PBE0@PBE gives LuAlO3 [R3m] (-3% (0001) biaxial strain) a computed VBM–CBM gap of 6.48 eV. rSCAN predicts that InAl2BN4 [Pm] has a computed VBM–CBM gap of 2.41 eV. PBEsol predicts that hexagonal delafossite CuScO2 (-3% (0001) biaxial strain) has a computed VBM–CBM gap of 2.17 eV. As measured, unstrained CuScO2 (phase not stated) has a band gap of 3.5 eV. HSE06 gives WMoS4 [P-6m2] (at 1 GPa) a computed VBM–CBM gap of 1.28 eV. When WMoS4 (alloy, P63/mmc) at ambient pressure is measured, the band gap is 1.4 eV (photoluminescence at ambient conditions). HSE06@PBE predicts that erniggliite (Tl2As2SnS6) (+2.4% (0001) biaxial strain) has a computed VBM–CBM gap of 1.27 eV. In experiments on unstrained Tl2As2SnS6 (P-3), the band gap is 1.68 eV (powder, diffuse reflectance). PBE gives Sr2TiNbO6 [P4/mmm] (+3% (001) biaxial strain) a computed VBM–CBM gap of 0.00 eV. HSE06@PBE gives InGaN2 [Cm] a computed VBM–CBM gap of 1.66 eV. Experiment gives In0.5Ga0.5N (alloy, wurtzite, P63mc) a band gap of 1.75 eV (film, 295 K, optical absorption). HSE06@PBE gives a 2D form of Sn2GeSe6 (biaxially strained in plane by +6%) (remark: doubtful: the k-points may have missed a band edge, or a crossing of bands) a computed VBM–CBM gap of 1.36 eV.